SrRuB (strontium ruthenium boride) in P4/nmm, tetragonal
functional: isotropic Eliashberg theory in r²SCAN
superconducting critical temperature T$_{c}$ from the isotropic Eliashberg equations: 0.0 K

V$_{3}$O$_{7}$ (vanadium oxide) in I4/mmm, tetragonal
functional: r2SCAN meta-GGA
formation enthalpy: -2.5 eV atom⁻¹
lab value: V3O7 (C2/c): formation enthalpy = -2327.9 kJ/mol (298 K)

fingerite (Cu$_{11}$V$_{6}$O$_{26}$), temperature: 300
functional: Boltzmann equation in PET-OMat, on a structure that the potential relaxed and DFT didn't
remark: without scattering by spins
orientationally averaged κ$_{ph}$ at T = 300 K from the BTE with MLIP force constants: 1.49 W/(m·K)
MLIP-BTE lattice thermal conductivity κ$_{L}$ in the best-conducting direction at 300 K: 1.85 W/(m·K)
LTC in the most thermally resistive direction at 300 K from the phonon Boltzmann equation with MLIP force constants: 1.11 W/(m·K)
ratio of largest to smallest principal lattice thermal conductivity at 300 K from the phonon Boltzmann equation with a machine-learnt potential: 1.67
average isotopically pure lattice thermal conductivity at 300 K (BTE, machine-learning potential): 1.49 W/(m·K)
aa component of the lattice thermal conductivity tensor at 300 K (phonon Boltzmann equation, ML interatomic potential): 1.61 W/(m·K)

Tl3TaSe4 in I-43m, (100) surface
functional: r2SCAN meta-GGA
surface energy: 0.2 J m⁻²

Li2 S3 Si1 in Cmc2$_{1}$, orthorhombic
functional: perturbation theory (r²SCAN)
high-frequency dielectric constant used as input to AMSET: 4.1

La-Co-Ga compound LaCo$_{2}$Ga$_{9}$ in P6/mmm, hexagonal
functional: DFT (PBEsol)
formation enthalpy: -0.4 eV atom⁻¹

Pd-Al compound Pd$_{3}$Al$_{2}$ in I4/mmm, tetragonal
functional: linear response in r²SCAN
electron-phonon coupling constant: 0.29

Cd5 S4 Te1(121) slab in I$\bar{4}$, tetragonal
functional: r²SCAN+rVV10
surface energy: 0.7 J m⁻²

CaBi4O9 in P2/c
functional: r²SCAN+rVV10
D$_{calc}$: 8.38 g/cm³
E$_{compound}$ − E$_{competing}$ phases: 25 meV per atom
cohesive energy: 4.20 eV atom⁻¹

Zn3SeS2 in Cc
functional: r²SCAN+rVV10
bulk modulus K: 76 GPa

chalcopyrite AgAlS2 in I-42d
functional: AMSET without the carriers' screening of phonons (r²SCAN's bands fitted to HSE06's, with spin-orbit coupling)
relative contribution of polar optical phonons to electron scattering in the pure crystal at 600 K: 92 %
best-to-worst-axis S²σ ratio at 600 K from AMSET, at the electron concentration that maximizes the best-axis S²σ: 1.0
maximum n-type power factor along the best axis at 600 K (AMSET): 4.0 μW/(cm K²)
AMSET n-type conductivity at 600 K for n = 10¹⁹ cm⁻³: 81 S/cm
electron drift mobility μ computed using AMSET at a carrier density of 10¹⁹ cm⁻³ and 600 K: 51 cm² V⁻¹ s⁻¹

rhombohedral Sb$_{2}$Se$_{3}$
functional: r²SCAN+D4
V/N: 27 Å³ per atom
lab value: Sb2Se3 (Pnma): volume = 26.92 Å³/atom (diffraction)

Ca1 Hg1 P4 Si2(100) slab in I$\bar{4}$, tetragonal
functional: r2SCAN meta-GGA
surface energy: 0.7 J m⁻²

Y$_{6}$In$_{2}$O (yttrium indium oxide) in Fm$\bar{3}$m, cubic
functional: DFT (PBEsol)
bulk modulus K: 67 GPa

Mg4ZnO5 in I4/m
functional: DD-RSH-CAM with spin-orbit coupling
computed E$_{g}$^dir − E$_{g}$ (DD-RSH-CAM): 0.29 eV

Ca$_{6}$ThO$_{8}$ (calcium thorium oxide) in Fm$\bar{3}$m, cubic, temperature: 300, grain: 20, mass of: Th, mass: 91.2
functional: Boltzmann equation in r²SCAN, with Th's mass set to 91.2
κ$_{l}$,avg (300 K, BTE, r2SCAN, mass of one element modified): 4.55 W/(m·K)
r2SCAN Boltzmann-transport lattice thermal conductivity κ$_{l}$ along the best-conducting direction at 300 K after mass substitution on one element: 4.55 W/(m·K)
lowest directional κ$_{L}$ at 300 K (r2SCAN, phonon BTE, mass of one element altered): 4.55 W/(m·K)
ratio of κ$_{ph}$ along the most conductive direction to that along the least conductive at 300 K with one element assigned a different mass (Boltzmann transport, r²SCAN meta-GGA): 1.00
direction-averaged κ$_{L}$ at 300 K without isotope scattering (r2SCAN phonon BTE, modified atomic mass for one element): 4.57 W/(m·K)
mean relative phonon linewidth at 300 K (BTE, r2SCAN, one element's mass changed): 3.35 %